Formula & Space group & Case & experiment & Functional & Remark & Result \\
\hline
MnRu3 & P2/m & on the lattice of MnFe3 & - & WC & - & computed bandgap energy 0.00 eV \\
indium trichloride (InCl₃) & - & 2D form, lattice fixed to that of InBr₃ & - & PBE & - & average electron effective mass 0.77 mₑ \\
CdZn₂S₂Se & P3m1, #156 & -2.4% equibiaxial strain in (0001) & - & Stillinger-Weber (force field) & - & strain energy per atom 11.39 meV atom⁻¹; ⟨σ∥⟩ (tension positive) -3.422 GPa \\
CdZnSn₂O₆ & R3, #146 & - & - & r2SCAN & - & formation energy -1.67 eV/atom \\
Pt₅S₇Se₃ & P3m1, #156 & P3m1-ordered, unlike-pair fraction 10% & - & rev-vdW-DF2 & - & mean atomic volume 18.9 Å³/atom \\
WMoSe₄ & - & 2D form & - & PBEsol & - & EA 3.70 eV \\
HoNi2Zn & Pnma & - & - & PBE & - & mean atomic volume 15.9 Å³/atom \\
carobbiite (potassium fluoride) & - & uniaxial ε_[001] = +2%, ε⊥ = 0 & unstrained KF (NaCl type, Fm-3m): static permittivity = 5.5 (infrared reflectivity oscillator fit) & r2SCAN+D3(BJ)-ATM & - & static dielectric constant ε0 5.6 \\
ErCoAuB₂ & I4̄m2, #119 & - & - & MACE-MPA-0 (machine-learned potential) & - & bulk modulus 164 GPa \\
ilmenite nickel titanium trioxide & R3̄, #148 & -2.4% [11̄00] uniaxial strain & unstrained NiTiO3 (R-3): volume = 10.08 Å³/atom (diffraction) & PBE & - & mean atomic volume 10.2 Å³/atom \\
HfZrN₂ & P6̄m2, #187 & - & - & PBEsol & - & formation energy -1.89 eV/atom \\
zinc-blende aluminum monophosphide & F4̄3m, #216 & uniaxial ε_[110] = +1.6%, ε⊥ = 0 & - & PBEsol & - & average nearest-neighbor distance 2.375 Å; shortest center-to-vertex distance in the Al coordination polyhedron 2.375 Å; first-shell Al bond distance (max.) 2.385 Å \\
Ru₃Ir & P3̄m1, #164 & +1% equibiaxial strain in (112̄0) & - & PBEsol & - & mean atomic volume 13.7 Å³/atom \\
CoCuRh4O8 & F-43m & - & - & revPBE & doubtful & N(E) within ~0.4 eV of EF 0.405 states/eV per atom; spin polarization P close to the Fermi level -25.60 % \\
Sr₂BiNbO₆ & P4/mmm, #123 & - & - & LDA & - & N(E) within ~0.2 eV of EF 0.117 states/eV per atom \\
CoPdSi₂ & Pmc2₁, #26 & - & - & PET-OMat-S (machine-learned potential) & - & bulk modulus 166 GPa \\
C15 ThIr₂ & - & - & formation enthalpy = -234 kJ/mol (give or take 0.035, by high-temperature direct synthesis calorimetry) & r2SCAN & - & formation energy -0.87 eV/atom \\
TiReFeCo & P4mm & - & - & MACE-MPA-0 (machine-learned potential) & doubtful: it relaxed to a cell whose proportions differ from the given one's by over 8% & formation energy -0.05 eV/atom \\
HfSeTe & P3m1, #156 & - & - & rev-vdW-DF2 & - & mean atomic volume 28.1 Å³/atom \\
21R-SiC & R3m & +3% uniaxial strain along [1-100] & unstrained SiC (21R, R3m): a = 3.08, c = 52.89 Å; unstrained SiC (phase not stated): density = 3.21 g/cm³ (300 K) & PBEsol & - & a 3.146 Å; lattice constant c 52.75 Å; crystal density 3.149 g cm⁻³; average nearest-neighbor distance 1.893 Å; shortest center-to-vertex distance in the Si coordination polyhedron 1.891 Å; first-shell Si bond distance (max.) 1.921 Å \\
SiGeC14 & Imm2 & +3% biaxial strain in the (001) plane, other dimensions held & - & HSE06@PBE & - & computed minimum direct band gap 2.702 eV \\
InBPSb & R3m, #160 & - & - & PBEsol & - & computed bandgap energy 0.39 eV \\
HgZn₃S₄ & Pm, #6 & pressurized to 4.5 GPa & - & PBEsol & - & minimum optical phonon frequency ω_min at the Γ point (imaginary modes negative) 20.60 1/cm \\
wurtzite magnesium monosulfide & P6₃mc, #186 & - & MgS (Fm-3m): density = 2.66 g/cm³ (calculated from X-ray cell) & PBEsol & - & crystal density 2.075 g cm⁻³; average nearest-neighbor distance 2.445 Å; a 4.028 Å; lattice constant c 6.420 Å; avg. NN distance at the Mg site (4 neighbors) 2.447 Å \\